compound; space group; system; lab value; method; V/N [Å³/atom]
HfVS2Se2; P-3m1; -; -; LDA; 19.3
monoclinic FeZr5; C2/m, monoclinic; -; -; PBEsol; 20.0
β-GaN; -; under uniaxial strain of -0.8% in the [110] direction; unstrained GaN (P63mc): volume 11.52 Å³/atom (diffraction); Tersoff (force field); 11.3
monoclinic Pt3TaSe8; C2/m, monoclinic; under an applied pressure of 2 GPa; -; r2SCAN+D3(BJ); 21.0